Computed values

crystal & symmetry & case & functional & remark & result & lab value \\
\hline
NbTi$_4$N$_5$ & #166 & +1.5% uniaxial deformation along [11-20], cell otherwise fixed & PBE & - & D(E) averaged from about 0.2 eV below to about 0.2 eV above E$_F$ 0.426 states/eV per atom; energy relative to the unstrained structure 3.412 meV/atom; uniaxial stress (tension positive) 7.231 GPa & - \\
VTiCN & P4/mmm & - & GFN1-xTB (tight binding) & - & bulk modulus K 237 GPa & - \\
Zr2W & Cmmm & - & LDA & - & ΔH$_f$ 0.1 eV atom⁻¹ & - \\
ZnMgSi$_2$O$_6$ & #146 & - & LDA & without LO-TO splitting & highest optical phonon frequency at Γ 790 cm⁻¹ & - \\
B2 rubidium bromide & - & - & PBE & - & calculated density 3.688 g cm⁻³; ⟨d$_{NN}$⟩ 3.643 Å; cell parameter a 4.207 Å; ⟨d⟩ from the Rb site to its 8 NNs 3.643 Å & RbBr (face-centred cubic, Fm-3m): density = 3.35 g/cm³ \\
CrZn$_2$Ge$_2$ & #44 & - & PBEsol & - & cell parameter a 4.070 Å; b-axis lattice constant 5.545 Å; unit cell dimension c 7.141 Å; calculated density 6.759 g cm⁻³; ⟨d$_{NN}$⟩ 2.430 Å & - \\
AuLi$_2$Ge & #216 & +1.6% strain applied along the [001] axis & PET-OMAD-S (machine-learned potential) & - & volume per atom 14 Å³/atom & unstrained AuLi2Ge (F-43m): volume = 14.68 Å³/atom (diffraction) \\
Cd$_4$AgAuLi$_2$ & #160 & - & LDA & - & D(E) averaged from about 0.2 eV below to about 0.2 eV above E$_F$ 0.293 states/eV per atom & - \\
HfZrC2 & R-3m & +1% biaxial strain in the (0001) plane & PBEsol & without LO-TO splitting & highest optical phonon frequency at Γ 670 cm⁻¹ & - \\
Mo$_2$W$_2$Se$_5$Te$_3$ & #156 & strained +1.2% in shear between [11-20] and [1-100] & LDA & doubtful: the gap is so narrow that the bands may be inverted & hole effective mass m$_h$* harmonically averaged over directions 1.209 m_e & - \\
RbSnBr2I & P4/mmm & - & PBE+D3(BJ) & - & minimum optical phonon frequency ω$_{min}$ at the Γ point (imaginary modes negative) -30.76 cm⁻¹ & - \\
Al2CoCu & P4/mmm & - & PBE & doubtful: it includes the strain energy of another functional's geometry & ΔH$_f$ -0.4 eV atom⁻¹ & - \\
LaAgOTe & P3m1 & - & PBE & - & volume per atom 26 Å³/atom & - \\
FeNi & #221 & - & PBE & - & volume per atom 12 Å³/atom & FeNi (P4/mmm): volume = 11.49 Å³/atom (diffraction) \\
CaZn2Pb2 & P4/nmm & - & r2SCAN & - & calculated E$_{gap}$ 0.0 eV & - \\
B$_2$NP & #35 & 4.5 GPa & PET-OMAD-S+D3(BJ) (machine-learned potential) & - & volume per atom 11 Å³/atom & - \\
marcasite-type ruthenium diarsenide & - & +0.75% strain applied along the [010] axis & PBE+SOC & - & electron band mass 0.83 m_e & - \\
tetragonal perovskite PTO & - & - & PBEsol & doubtful & volume per atom 13 Å³/atom & volume = 12.68 Å³/atom (298 K, diffraction) \\
tin(IV) sulfide & - & nanosheet & TPSS & - & electron band mass 0.38 m_e & - \\
AlGaInP$_3$ & #44 & +1.5% isotropic strain within the (001) plane & PBE & - & hole effective mass m$_h$* harmonically averaged over directions 0.231 m_e; energy relative to the unstrained structure 3.377 meV/atom; mean in-plane normal stress in the tension-positive convention 1.609 GPa & - \\
Mn$_2$Nb$_2$TaSc & #44 & (001) in-plane biaxial strain of -3%, no out-of-plane cell relaxation & SevenNet-0 (machine-learned potential) & - & energy relative to the unstrained structure 37.71 meV/atom; mean in-plane normal stress in the tension-positive convention -12.98 GPa & - \\
manganese bromide & - & nanosheet, under an in-plane biaxial strain of +1.5% & PBE & - & electron affinity χ 4.4 eV & - \\
indium(III) phosphate & #152 & - & PBEsol & - & calculated minimum direct energy gap 3.221 eV & - \\
MoTiN$_2$ & #164 & 5 GPa & PBEsol & - & volume per atom 9 Å³/atom & - \\
Si$_3$C$_2$Sn & #156 & +1.2% isotropic strain within the (0001) plane & PET-OMat-S (machine-learned potential) & - & volume per atom 16 Å³/atom & - \\
cubic ReO3 & Pm-3m & -1% uniaxial strain along [001] & PBEsol & - & calculated E$_{gap}$ 0.0 eV & unstrained ReO3 (Pm-3m): band gap = 0 eV (metallic, no gap) \\
K2Be2AsSb & P-6m2 & - & LDA & - & ΔH$_f$ -0.3 eV atom⁻¹ & - \\
NbTaC$_2$ & #123 & - & PBEsol & - & volume per atom 11 Å³/atom & - \\
PdPtCo2O4 & C2/m & - & revPBE & - & D(E) averaged from about 0.2 eV below to about 0.2 eV above E$_F$ 0.191 states/eV per atom & - \\
NaP2BiSe6 & P21 & +1% biaxial strain in the (001) plane & MACE-MPA-0 (machine-learned potential) & - & volume per atom 27 Å³/atom & - \\
Co$_2$BeSi & #225 & - & PBEsol & - & calculated density 6.886 g cm⁻³; ⟨d$_{NN}$⟩ 2.298 Å; cell parameter a 5.307 Å; ⟨d⟩ from the Be site to its 8 NNs 2.298 Å & - \\
PbB$_2$CGe & #46 & 6 GPa & PBEsol & - & cell parameter a 8.205 Å; b-axis lattice constant 6.392 Å; unit cell dimension c 5.533 Å; calculated density 7.175 g cm⁻³; ⟨d$_{NN}$⟩ 1.860 Å; shortest Ge–neighbor distance in the first coordination shell 1.971 Å & - \\